Simulation summary

compound & space group & case & theory & volume [Å3/atom] & observed \\
\hline
Mg4Zn3O7 & No. 160 & - & PBEsol & 9.5 & - \\
W2Co8NiGa & No. 156 & - & MACE-MPA-0 (machine-learned potential) & 11.8 & - \\
ordered Sn0.2Ge0.8Se & No. 12 & - & MACE-MPA-0 (machine-learned potential) & 23.6 & - \\
α-cristobalite GeO2 & No. 92 & - & PET-OMAD-S (machine-learned potential) & 14.8 & GeO2 (P42/mnm): volume = 9.26 Å³/atom (diffraction) \\
Nb2W2S7Se & No. 156 & - & rev-vdW-DF2 & 18.9 & - \\
Ti2Nb3Ru5 & No. 123 & - & HSE06 & 15.0 & - \\
BiSbTe2O7 & No. 5 & - & MACE-MPA-0 (machine-learned potential) & 17.7 & - \\
Ni3CuAl2 & P3m1 & +2.4% biaxial strain in the (11-20) plane & HISS & 12.2 & - \\